With rVV10, we obtain for C10H6B2F4N4 (space group C2/m) a formation energy of -0.53 eV atom⁻¹.

Calculations on AlFe₆Sn (space group P4/mmm, no. 123) with DFT-PBEsol yield a cell volume per atom of 12.1 Å3/atom.

With PET-OMat-S (machine-learned potential), we obtain for KIrS2 (space group P63/mmc) a formation energy of -0.70 eV atom⁻¹.

With DFT-HSE06, we obtain for Co3Sn2AgIn2 (space group R3m) (remark: doubtful: the cell isn't fully relaxed) a formation energy of 0.12 eV atom⁻¹.

Calculations on Cu₃V (space group Fm3̄m, no. 225) with PET-OMat-S (machine-learned potential) yield a Voigt–Reuss–Hill shear modulus of 51.62 GPa, a Young's modulus (Voigt–Reuss–Hill average) of 139.6 GPa, an elastic modulus C11 of 176.3 GPa, an elastic modulus C12 of 148.5 GPa, an elastic modulus C44 of 113.8 GPa and a ν_VRH of 0.352.

Calculations on NaAg2AlCl6 (space group Fm-3m) with r²SCANh yield a calculated electronic band gap of 2.92 eV.

With DFT-HSE06, we obtain for Pt₂Zr (space group Immm, no. 71) (remark: without LO-TO splitting) an ω_max(Γ) of 165 cm-1.

Calculations on Ir2Ni3 (space group I4/mmm) with PBEsol+DMFT yield a largest persistent d-electron local moment in the paramagnet of 0.171 μB, a maximum equal-time d-shell moment of 1.067 μB and a quasiparticle mass renormalization of 1.389.

Calculations on Sc₂Se₂Te (space group Immm, no. 71) (+1% (001) biaxial strain) with mBJ (remark: doubtful) yield a directionally averaged hole effective mass (harmonic mean) of 0.301 m_0.

With DFT (LDA), we obtain for BiCa₂FeO₆ (space group C2/m, no. 12) (remark: not the ground state) a near-Fermi-level density of states (DOS, window half-width ≈ 0.2 eV) of 0.220 states/eV per atom, a spin polarization around the Fermi energy of -66.36 % and a largest single-site spin moment (m_max) of 2.242 μB.

With DFT-PBEsol, we obtain for As₂CdLaLi (space group P3m1, no. 156) an elastic modulus C13 of 39.16 GPa, an elastic modulus C33 of 105.0 GPa, an elastic modulus C44 of 37.13 GPa, a ν_VRH of 0.249, a longitudinal wave velocity of the polycrystalline aggregate of 4.364 km s⁻¹ and a vt (polycrystal) of 2.522 km s⁻¹.

In the lab, CdTe (P63mc) shows a band gap of 1.47 eV (film, UV-Vis absorption). With DSH, we obtain for wurtzite CdTe ([112̄0], [11̄00] shear strain component = +3.6%) a calculated electronic band gap of 1.61 eV.

With DFT (LDA), we obtain for Br₅ClO₆Os₃ (space group Fmm2, no. 42) (+2% [100] uniaxial strain) a near-Fermi-level density of states (DOS, window half-width ≈ 0.4 eV) of 0.687 states/eV per atom.

With SOGGA, we obtain for Ag₂Sb₄Sr₃Zn₂ (space group P3̄m1, no. 164) a cell volume per atom of 26.9 Å3/atom.

Calculations on Sb₃SeY₄ (space group Pmm2, no. 25) with PET-OMat-S (machine-learned potential) yield a lowest zone-center optical phonon frequency (negative if imaginary) of 59.60 cm-1.

With DFT (LDA), we obtain for C₁₈H₁₀Cl₂ (space group P1̄, no. 2) (P = 2 GPa) a directionally averaged hole effective mass (harmonic mean) of 2.318 m_0.

With HSE06+D3(BJ), we obtain for C4H4TlI3N2 (space group P-1) (-0.75% uniaxial strain along [010]) a calculated lowest direct bandgap of 2.940 eV.

With DFT-HSE06, we obtain for Ca₂Ga₃Ir₄Zn (space group P4̄m2, no. 115) a cell volume per atom of 18.1 Å3/atom.

Calculations on LaZnPb (space group P63mc) with BLYP yield a calculated electronic band gap of 0.00 eV.

Calculations on BeSe₂TeZn₂ (space group P3m1, no. 156) (+0.75% (101̄0) biaxial strain) with GLLB-SC yield an electron effective mass of 0.14 m_0.

Calculations on Zn2N (space group P42/mnm) with v2-sregTM yield an optical reflectivity at a wavelength of 589 nm of 23.22 %, a refractive index at 589 nm of 2.142, an extinction coefficient k at 589 nm of 1.135, a refractive index at 193 nm of 1.825 and an extinction coefficient k at 193 nm of 1.786.

Calculations on Pd2Pt6Si (space group Immm) (-1.5% uniaxial strain along [010]) with LDA (VWN) yield a near-Fermi-level density of states (DOS, window half-width ≈ 0.2 eV) of 1.042 states/eV per atom.

With MACE-MPA-0 (machine-learned potential), we obtain for Al₃Nb₂Ni (space group R3̄m, no. 166) a formation energy of -0.52 eV atom⁻¹.

With SevenNet-l3i5 (machine-learned potential), we obtain for AlCdZr₂ (space group P4/mmm, no. 123) (in the Zr₂ZnAl lattice) (remark: doubtful: it relaxed to a cell whose proportions differ from the given one's by over 8%) a Voigt–Reuss–Hill shear modulus of 27.75 GPa, a Young's modulus (Voigt–Reuss–Hill average) of 78.51 GPa, an elastic modulus C11 of 167.7 GPa, an elastic modulus C12 of 142.3 GPa, an elastic modulus C13 of 166.6 GPa and an elastic modulus C33 of 188.5 GPa.